Calculated properties

Co2PtNi3Al6, (100)-oriented film, ~12 Å thick ({102} of the parent tetragonal lattice) by HSE12 (remark: doubtful) → E_vac − E_F 4.71 eV
Ti3Ru3Ni2Al2 (space group Amm2), (010) surface plane, 6.2 Å slab by HSEsol → computed energy band gap 0.00 eV
Rb2NiH4, (100) film, about 9 Å thick (on the ordered crystal's own axes), with Cl for the outermost H by HSE06 → computed smallest direct gap 2.887 eV
Pd2AuGa2 (space group P4/mbm), Cu_Au, 1 of 6 replaced by PBEsol → mean density of states in a window of roughly ±0.4 eV centred on E_F 0.300 states/eV per atom
HfTaSnSe6 (space group P3m1), Nb_Ta, 1 of 4 replaced by PET-OMat-S (machine-learned potential) (remark: doubtful: it includes the strain energy of another functional's geometry) → substitution energy -0.11 eV
L21 TiCu2Al by PBEsol → mean density of states in a window of roughly ±0.4 eV centred on E_F 0.469 states/eV per atom
NaLi2AcP2 (space group P-3m1) by PET-OMat-S (machine-learned potential) → bulk elastic modulus 48 GPa
BeHgS2 (space group I-42d) by r2SCAN → heat of formation -0.68 eV/atom
K4Ba4Hg4BiSb3 (space group P-43m) by r²SCAN+D3(BJ) (remark: doubtful: the k-points may have missed a band edge, or a crossing of bands) → computed energy band gap 1.11 eV
CrB-type scandium monosilicide, Pb_Sc, 1 of 14 replaced by LDA (remark: doubtful: it includes the strain energy of another functional's geometry) → substitution energy 3.50 eV
tritin tetraoxide (space group Pbam) by GW (G₀W₀@r²SCAN) → computed smallest direct gap 1.834 eV
Hf2ZnN (space group R-3m), (11-20) surface plane, 8.0 Å slab by LDA → computed energy band gap 0.00 eV
Ca2Rh3As (space group R-3m), H_i^{0}, 24-atom host supercell by HISS → mean density of states in a window of roughly ±0.4 eV centred on E_F 0.338 states/eV per atom
WMoSiGe3 (space group Cm) by r2SCAN → mean density of states in a window of roughly ±0.2 eV centred on E_F 0.137 states/eV per atom
Y4Ir2Pd (space group R-3m), Lu substituting for Y (7-fold site), 1 in 16 by vdW-DF-C09 (remark: doubtful: it includes the strain energy of another functional's geometry) → substitution energy -0.17 eV
CeNiGa6 (space group P4/mmm) by PBEsol → unit-cell parameter a 4.202 Å, c lattice constant 7.768 Å
SnHfSi2O7 (space group C2), Ge_Si, 25% Ge doping by HSE06 (remark: doubtful: the cells may differ in a second way, such as a distortion that only some of them made, so their differences needn't come from the stated change) → unit-cell parameter a 7.103 Å, unit cell dimension b 8.714 Å, c lattice constant 4.711 Å, per-atom volume change ΔV/V_0 2.289 %
MnPd2Ga (space group I4/mmm), Pd_Mn^{0}, 32-atom host supercell by PBEsol+DMFT → long-time d-shell moment in the paramagnet (maximum over sites) 3.934 Bohr magnetons, largest equal-time local magnetic moment of any d shell 4.026 Bohr magnetons
LaZnAl (space group C2/m), (110) surface plane, 11.8 Å slab by PBEsol → mean density of states in a window of roughly ±0.2 eV centred on E_F 0.683 states/eV per atom
dimagnesium silicate (space group Cmc2_1), Co_Si, 1 of 10 replaced by HSE06 → unit-cell parameter a 2.765 Å, unit cell dimension b 9.379 Å, c lattice constant 9.375 Å, mean dopant-site bond length (CN = 6) 1.880 Å, per-atom volume change ΔV/V_0 0.456 %
LaPdGa2Si (space group Imm2), (100) surface plane, 4.2 Å slab by PET-MAD-S 1.6 (machine-learned potential) → surface energy 1.15 J m⁻²
MgScIrPt (space group P4mm), Cd_Mg, 1 of 8 replaced by HISS → mean density of states in a window of roughly ±0.4 eV centred on E_F 0.168 states/eV per atom
Nb3Ru4Al (space group P4/mmm), (110) surface, 6.5 Å film by HSE06 → mean density of states in a window of roughly ±0.2 eV centred on E_F 0.520 states/eV per atom
H2Cd2O3, Va_H^{0} in a sheet, 28-atom host supercell by HSE06 (remark: doubtful) → CBM depth below vacuum 3.81 eV
PtPd4InGe (space group P4/mmm), In_Pd^{0}, 28-atom host supercell by PBEsol → mean density of states in a window of roughly ±0.4 eV centred on E_F 0.223 states/eV per atom
Ga2AlBAs4 (space group R3m), (11-20) surface plane, 9.6 Å slab by sX-LDA → ionization energy 5.48 eV
SrTiN2 (space group P4/nmm) by HSE06 → unit-cell parameter a 3.866 Å, c lattice constant 7.699 Å, density 4.720 g cm⁻³, nearest-neighbor distance averaged over all atoms 2.070 Å, shortest nearest-neighbor distance 1.812 Å; vs expt.: a = 3.882, c = 7.701 Å (powder, diffraction)
Hf2NiSi2 (space group P4/mbm), (100) surface plane, 9.2 Å slab by HISS → E_vac − E_F 3.58 eV
Ca2Pb4Se3S3 (space group Pmmm) by PBEsol → cell volume per atom 26.2 Å³/atom
Ca3CoMnO6 (space group R-3c), Co_Mn^{0}, relative to the pure elements, supercell of 44 atoms by r²SCAN+rVV10 (remark: doubtful: it includes the strain energy of another functional's geometry) → ΔE_f 3.62 eV
ZnSnGeO5 (space group C2/c) by SG4 → cell volume per atom 13.1 Å³/atom
Ca2AgIn (space group Fm-3m), (110) surface plane, 10.5 Å slab by r2SCAN → E_vac − E_F 3.18 eV